First-principles data

Sb₄As₂Te₃ (#5) / r²SCAN+D4 / density: 6.43 g/cm³ / energy above competing phases: 37 meV/atom
BiSeBr (#62) / r²SCAN+D4 / volume: 30.3 Å³/atom
Ba₂HfTaO₆ (111) (#225) / r²SCAN+rVV10 / work function: 3.43 eV
SnTe (#62) / DFT (r2SCAN) / volume: 33.7 Å³/atom; vs expt.: SnTe (Fm-3m): volume = 31.45 Å³/atom (diffraction)
Ti₃VSi₄ (#6) / isotropic Eliashberg theory in r²SCAN / superconducting temperature by isotropic Eliashberg theory in r2SCAN: 0.0 K
Sc10TaNb9O40 (C2) / DFT (r2SCAN) / electronic permittivity by r2SCAN: 5.16
Mn₃NbO₈ (#3) / hybrid DFT (HSE06) / calculated band gap: 2.00 eV
BaAl₁₂O₁₉ (#186) / DFT (r2SCAN) / net moment: 0.00 μB/atom